First-principles data

PET-MAD-S 1.6 (machine-learned potential) gives Au2Ag3Pd3 (P4mm) an elastic constant C44 of 52.08 GPa. MACE-MPA-0 (machine-learned potential) predicts that chalcopyrite magnesium germanium arsenide (fixed MgSiAs2 cell) has an elastic constant C44 of 30.15 GPa, a Poisson's ratio (Voigt–Reuss–Hill average) of 0.385, a longitudinal wave velocity of the polycrystalline aggregate of 4.682 km s⁻¹, a speed of sound (shear waves, polycrystal) of 2.022 km s⁻¹ and a Debye temperature Θ_D from the average sound velocity of 235.6 K. r2SCAN meta-GGA predicts that AlRu2Ti (Fm-3m) (fixed TiNi2Al cell) has an elastic constant C44 of 137.6 GPa, a Poisson's ratio (Voigt–Reuss–Hill average) of 0.329, a longitudinal wave velocity of the polycrystalline aggregate of 7.628 km s⁻¹, a speed of sound (shear waves, polycrystal) of 3.850 km s⁻¹ and a Debye temperature Θ_D from the average sound velocity of 553.8 K. PET-OMat-S (machine-learned potential) predicts that CrLaO2S (P4/mmm) (remark: not the ground state) has an elastic constant C44 of 35.26 GPa, a Poisson's ratio (Voigt–Reuss–Hill average) of 0.275, a longitudinal wave velocity of the polycrystalline aggregate of 6.274 km s⁻¹, a speed of sound (shear waves, polycrystal) of 3.495 km s⁻¹ and a Debye temperature Θ_D from the average sound velocity of 468.4 K. MACE-MPA-0 (machine-learned potential) gives Zn4Mg3O7 (R3m) (R3m chemical order, 29% hetero-pairs) an elastic constant C44 of 38.19 GPa. PET-OMAD-S (machine-learned potential) predicts that Al7P2As5 (R3m) has an elastic constant C44 of 32.76 GPa, a Poisson's ratio (Voigt–Reuss–Hill average) of 0.276, a Vickers hardness H_V from an empirical formula of 5.678 GPa, a longitudinal wave velocity of the polycrystalline aggregate of 6.029 km s⁻¹, a speed of sound (shear waves, polycrystal) of 3.352 km s⁻¹ and a Debye temperature Θ_D from the average sound velocity of 395.6 K. MACE-MPA-0 (machine-learned potential) gives TlAu3O2 (P-3m1) (remark: doubtful: it relaxed to a cell whose proportions differ from the given one's by over 8%) an elastic constant C44 of 3.84 GPa, a Poisson's ratio (Voigt–Reuss–Hill average) of 0.355, a longitudinal wave velocity of the polycrystalline aggregate of 1.502 km s⁻¹, a speed of sound (shear waves, polycrystal) of 0.712 km s⁻¹ and a Debye temperature Θ_D from the average sound velocity of 82.92 K. PET-OMat-S (machine-learned potential) gives MnCo7Fe2 (P3m1) an elastic constant C44 of 70.90 GPa, a Poisson's ratio (Voigt–Reuss–Hill average) of 0.117, a longitudinal wave velocity of the polycrystalline aggregate of 4.565 km s⁻¹, a speed of sound (shear waves, polycrystal) of 3.006 km s⁻¹ and a Debye temperature Θ_D from the average sound velocity of 444.3 K. SevenNet-l3i5 (machine-learned potential) predicts that ReMoP2 (P-3m1) has an elastic constant C44 of 153.5 GPa. DFT (PBEsol) predicts that rock-salt ZrC (Fm-3m) has an elastic constant C44 of 155.4 GPa, a Poisson's ratio (Voigt–Reuss–Hill average) of 0.209, a longitudinal wave velocity of the polycrystalline aggregate of 8.309 km s⁻¹, a speed of sound (shear waves, polycrystal) of 5.040 km s⁻¹ and a Debye temperature Θ_D from the average sound velocity of 709.9 K. Experimentally, it has a C44 of 159.3 GPa (rock salt, single crystal), a Poisson's ratio of 0.196, a longitudinal speed of sound of 8.24 km/s (298 K) and a Debye temperature of 690 K (NaCl type, from elastic constants). PET-OMat-S (machine-learned potential) predicts that Mn2CdGeO6 (P-3m1) (remark: doubtful: it relaxed to a cell whose proportions differ from the given one's by over 8%) has an elastic constant C44 of 48.37 GPa. EAM (force field) predicts that 4H-elemental silver has an elastic constant C44 of 23.44 GPa, a Poisson's ratio (Voigt–Reuss–Hill average) of 0.369, a longitudinal wave velocity of the polycrystalline aggregate of 3.711 km s⁻¹, a speed of sound (shear waves, polycrystal) of 1.689 km s⁻¹ and a Debye temperature Θ_D from the average sound velocity of 219.8 K. As measured, Ag (Fm-3m) has a longitudinal speed of sound of 3.7 km/s (isotropic material) and a transverse speed of sound of 1.61 km/s (isotropic). As measured, Ag (fcc, Fm-3m) has a Poisson's ratio of 0.37 (298 K) and a Debye temperature of 225 K (bulk value). SevenNet-0 (machine-learned potential) gives TaBiPb2O6 (R-3) an elastic constant C44 of 46.29 GPa, a Poisson's ratio (Voigt–Reuss–Hill average) of 0.348, a longitudinal wave velocity of the polycrystalline aggregate of 4.107 km s⁻¹, a speed of sound (shear waves, polycrystal) of 1.983 km s⁻¹ and a Debye temperature Θ_D from the average sound velocity of 265.4 K. SevenNet-0 (machine-learned potential) predicts that PbEuS2 (R-3m) has an elastic constant C44 of 34.59 GPa, a Poisson's ratio (Voigt–Reuss–Hill average) of 0.284, a longitudinal wave velocity of the polycrystalline aggregate of 3.525 km s⁻¹, a speed of sound (shear waves, polycrystal) of 1.935 km s⁻¹ and a Debye temperature Θ_D from the average sound velocity of 214.5 K. MACE-MPA-0 (machine-learned potential) gives Ir4NiSi10 (I4/m) an elastic constant C44 of 41.93 GPa. SevenNet-0 (machine-learned potential) predicts that W3ZrC2 (P63/mmc) has an elastic constant C44 of 54.92 GPa. MACE-MPA-0 (machine-learned potential) predicts that Zn6SeTe5 (P3m1) has an elastic constant C44 of 18.16 GPa, a Poisson's ratio (Voigt–Reuss–Hill average) of 0.306, a longitudinal wave velocity of the polycrystalline aggregate of 3.741 km s⁻¹, a speed of sound (shear waves, polycrystal) of 1.979 km s⁻¹ and a Debye temperature Θ_D from the average sound velocity of 214.8 K. MACE-MPA-0 (machine-learned potential) predicts that GeTa4C4Sn (P3m1) has an elastic constant C44 of 25.60 GPa, a Poisson's ratio (Voigt–Reuss–Hill average) of 0.409, a longitudinal wave velocity of the polycrystalline aggregate of 3.956 km s⁻¹, a speed of sound (shear waves, polycrystal) of 1.551 km s⁻¹ and a Debye temperature Θ_D from the average sound velocity of 209.3 K. MACE-MPA-0 (machine-learned potential) predicts that NbSrSbS6 (P312) has an elastic constant C44 of 9.82 GPa. r²SCAN+rVV10 predicts that Ir3Fe (Pm-3m) (remark: not the ground state) has an elastic constant C44 of 222.0 GPa, a largest local spin magnetic moment μ_spin of 3.246 μB, a Poisson's ratio (Voigt–Reuss–Hill average) of 0.280, a longitudinal wave velocity of the polycrystalline aggregate of 5.312 km s⁻¹, a speed of sound (shear waves, polycrystal) of 2.935 km s⁻¹ and a Debye temperature Θ_D from the average sound velocity of 406.9 K. MACE-MPA-0+D3(BJ) (machine-learned potential) gives niobium mononitride (I41md) an elastic constant C44 of 179.4 GPa, a Poisson's ratio (Voigt–Reuss–Hill average) of 0.305, a longitudinal wave velocity of the polycrystalline aggregate of 8.803 km s⁻¹, a speed of sound (shear waves, polycrystal) of 4.667 km s⁻¹ and a Debye temperature Θ_D from the average sound velocity of 702.8 K. Measurements on NbN (hexagonal epsilon-NbN, P63/mmc) find a Poisson's ratio of 0.272 (ceramic, 300 K, ultrasonic interferometry), a longitudinal speed of sound of 8.77 km/s (ceramic, 300 K, ultrasonic interferometry) and a transverse speed of sound of 4.91 km/s (ceramic, 300 K, ultrasonic interferometry). Measurements on NbN (phase not stated) find a Debye temperature of 309 K. DFT (PBEsol) gives Ta2SrBaO6 (P4/mmm) an elastic constant C44 of 64.49 GPa, a Poisson's ratio (Voigt–Reuss–Hill average) of 0.298, a longitudinal wave velocity of the polycrystalline aggregate of 6.114 km s⁻¹, a speed of sound (shear waves, polycrystal) of 3.282 km s⁻¹ and a Debye temperature Θ_D from the average sound velocity of 461.4 K. PET-OMat-S (machine-learned potential) predicts that CuRhSbAs (P3m1) has an elastic constant C44 of 12.87 GPa, a Poisson's ratio (Voigt–Reuss–Hill average) of 0.415, a longitudinal wave velocity of the polycrystalline aggregate of 3.906 km s⁻¹, a speed of sound (shear waves, polycrystal) of 1.487 km s⁻¹ and a Debye temperature Θ_D from the average sound velocity of 190.8 K. PET-OMat-S (machine-learned potential) predicts that VHfGe2 (R-3m) has an elastic constant C44 of 83.88 GPa, a Poisson's ratio (Voigt–Reuss–Hill average) of 0.384, a longitudinal wave velocity of the polycrystalline aggregate of 4.468 km s⁻¹, a speed of sound (shear waves, polycrystal) of 1.942 km s⁻¹ and a Debye temperature Θ_D from the average sound velocity of 250.3 K.